Calculated properties

Cd2SSe (P3m1, No. 156) by DFT (PBE) => unit-cell edge length a 4.291 angstrom, c 7.007 angstrom, crystallographic density Dx 4.992 g/cc, average nearest-neighbor distance 2.600 angstrom
vacancy-ordered double perovskite cesium hexachloroplatinate(IV) (Fm-3m, No. 225), -0.5% uniaxial strain along [111] by DFT (PBEsol) => unit-cell edge length a 10.19 angstrom, crystallographic density Dx 4.232 g/cc, average nearest-neighbor distance 2.606 angstrom, shortest bond length from Pt to its first coordination sphere 2.323 angstrom, distance from Pt to its farthest first-shell neighbor 2.323 angstrom, average transverse strain 0.128 % [measured: unstrained Cs2PtCl6 (Fm-3m): a = 10.215 Å (299 K, X-ray powder diffraction), density = 4.197 g/cm³]
Ho2Ni2In (P4/mbm, No. 127) by DFT (PBE) => unit-cell edge length a 7.357 angstrom, c 3.641 angstrom
NaZnAs (P4/nmm) by DFT (PBEsol) => unit-cell edge length a 4.124 angstrom, c 7.042 angstrom, crystallographic density Dx 4.529 g/cc, average nearest-neighbor distance 2.725 angstrom, shortest bond length from As to its first coordination sphere 2.570 angstrom, distance from As to its farthest first-shell neighbor 2.570 angstrom [measured: a = 4.176 Å]
B1 calcium monosulfide by DFT (PBE) => unit-cell edge length a 5.716 angstrom, crystallographic density Dx 2.565 g/cc, average nearest-neighbor distance 2.858 angstrom [measured: a = 5.68 Å (NaCl type, 298 K), density = 2.602 g/cm³ (oldhamite, X-ray)]
InBSb2 (R3m) by DFT (r2SCAN) => unit-cell edge length a 4.144 angstrom, c 21.20 angstrom, crystallographic density Dx 5.831 g/cc, average nearest-neighbor distance 2.441 angstrom
Mg4SnGeSi2N8 (P1) by DFT (PBE) => unit-cell edge length a 5.165 angstrom, cell parameter along the b axis 5.544 angstrom, c 6.666 angstrom, crystallographic density Dx 3.974 g/cc, average nearest-neighbor distance 1.879 angstrom, shortest bond length from Sn to its first coordination sphere 2.032 angstrom
ScNiO3 (Pnma, No. 62) by PBE+U => unit-cell edge length a 5.361 angstrom, cell parameter along the b axis 8.001 angstrom, c 5.327 angstrom
GaAlB2N4 (P3m1, No. 156) by DFT (PBEsol) => unit-cell edge length a 2.855 angstrom, c 18.95 angstrom, crystallographic density Dx 4.328 g/cc, average nearest-neighbor distance 1.674 angstrom, shortest bond length from Al to its first coordination sphere 1.805 angstrom, distance from Al to its farthest first-shell neighbor 1.891 angstrom
TaSnPt2Te8 (P2/m, No. 10) by r²SCAN+D3(BJ) => unit-cell edge length a 5.900 angstrom, cell parameter along the b axis 8.204 angstrom, c 6.909 angstrom, crystallographic density Dx 8.493 g/cc, average nearest-neighbor distance 2.753 angstrom, conventional-cell β 90.12 degrees
B2 CuZr, +1.5% biaxial strain in the (111) plane by DFT (LDA) => unit-cell edge length a 3.208 angstrom, crystallographic density Dx 7.788 g/cc, average nearest-neighbor distance 2.723 angstrom, shortest bond length from Cu to its first coordination sphere 2.723 angstrom, distance from Cu to its farthest first-shell neighbor 2.796 angstrom [measured: unstrained CuZr (CsCl type, Pm-3m): a = 3.262 Å; unstrained CuZr (amorphous, metallic glass): density = 7.33 g/cm³]
Ti4CN3 (Cmmm, No. 65), -1% biaxial strain in the (001) plane by DFT (r2SCAN) => unit-cell edge length a 5.973 angstrom, cell parameter along the b axis 8.440 angstrom, c 3.027 angstrom, crystallographic density Dx 5.343 g/cc, average nearest-neighbor distance 2.106 angstrom, shortest bond length from Ti to its first coordination sphere 2.092 angstrom